Simulation summary

With PBEsol, we obtain for Ni3Pd (space group I4/mmm) (on the lattice of Pt3Pd) (remark: without LO-TO splitting) a highest zone-center phonon of 126 cm-1.

With WC, we obtain for PbIrScMg (space group F-43m) (lattice fixed to that of MgScIrSn) a calculated band gap of 0.33 eV.

Calculations on AuAg2 (space group C2/m) (-1.5% biaxial strain in the (001) plane) with PBEsol (remark: without LO-TO splitting) yield a highest zone-center phonon of 177 cm-1.

Calculations on anti-ThCr2Si2-type BiEr2O2 (space group I4/mmm) with LDA+U yield a density of states within about 0.2 eV of the Fermi level of 0.166 states/eV per atom, a spin polarisation near the Fermi level of -31.18 % and a largest spin moment on one atom of 2.930 μB.

With r2SCAN, we obtain for Al5As4Sb (space group Imm2) a lattice constant a of 4.086 Å, a lattice constant b of 20.44 Å, a lattice constant c of 5.768 Å, a density of 3.835 g/cm³ and a mean distance to the nearest neighbour of 2.478 Å.

With r2SCAN, we obtain for Sr2Li3NaSe4 (space group Cm) a formation energy of -1.75 eV/atom.

With MACE-MPA-0 (machine-learned potential), we obtain for ZrTaCN (space group P6_3mc) a bulk modulus of 277 GPa.

With rVV10, we obtain for Ni2PdGe (space group P4/mmm) a density of states within about 0.2 eV of the Fermi level of 0.577 states/eV per atom and a mean Fermi velocity of 1.545 10⁵ m/s.

Calculations on CuAuCa4 (space group I422) (ε_biax = -2% in the (001) plane) with r2SCAN yield a volume of 28.3 Å³/atom.

Calculations on VRuSi (space group I4mm) with r2SCAN yield a volume of 12.7 Å³/atom.

With r2SCAN+D3(BJ), we obtain for WMoHg2O8 (space group C2) a formation energy of -1.65 eV/atom.

As measured, ZnAu (Pm-3m) has a volume of 15.58 Å³/atom (diffraction). Calculations on ZnAu (space group P4/nmm) with r2SCAN+SOC yield a volume of 16.1 Å³/atom.

Calculations on Ge2Si (space group I4_1/amd) (+2% equibiaxial strain in (110), other strain components zero) with MS2 yield a calculated band gap of 0.70 eV.

Calculations on Al8CuAgW2 (space group P312) with LDA yield a density of states within about 0.4 eV of the Fermi level of 0.488 states/eV per atom.

With PBEsol, we obtain for Ag2Ga2S3Te (space group C2) (+3% biaxial strain in the (001) plane) a volume of 23.5 Å³/atom.

With LDA, we obtain for InCu3Mg4 (space group P4/mmm) (remark: doubtful: it includes the strain energy of another functional's geometry) a formation energy of -0.05 eV/atom.

With WC, we obtain for CdSiN2 (space group I-42d) (at 20 GPa) a calculated band gap of 2.25 eV.

Experiment gives LuPO4 (I41/amd) a bulk modulus of 184 GPa (powder, high-pressure X-ray diffraction). With PET-OMAD-S (machine-learned potential), we obtain for zircon-type LuPO4 (space group I41/amd) a bulk modulus of 116 GPa.

Calculations on ScGeSb (space group P4/nmm) with HSE06 yield a bulk modulus of 83 GPa.

Calculations on Zn2SeTe (space group Pmmn) with LDA yield a lowest optical phonon at the zone centre (negative if imaginary) of -35.49 cm⁻¹.

Calculations on NiRu3Mo2 (space group P-6m2) with LDA yield a density of states within about 0.2 eV of the Fermi level of 1.142 states/eV per atom and a largest spin moment on one atom of 0.000 μB.

Calculations on GaPdRuHf (space group I-4m2) with PBEsol yield a resistivity times mean free path, ρλ (mean over directions) of 15.69 10⁻¹⁶ Ω m², a resistivity times mean free path, ρλ (in the basal plane) of 93.98 10⁻¹⁶ Ω m², a resistivity times mean free path, ρλ (along c) of 5.884 10⁻¹⁶ Ω m², a Poisson's ratio (Hill average) of 0.334, a longitudinal speed of sound in a polycrystal of 4.892 km/s and a transverse speed of sound in a polycrystal of 2.441 km/s.

Calculations on NiTiSi (space group F-43m) with LDA (remark: without LO-TO splitting) yield a highest zone-center phonon of 352 cm-1.

With MS1, we obtain for Ir3Si (space group I4/mcm) a volume of 13.4 Å³/atom.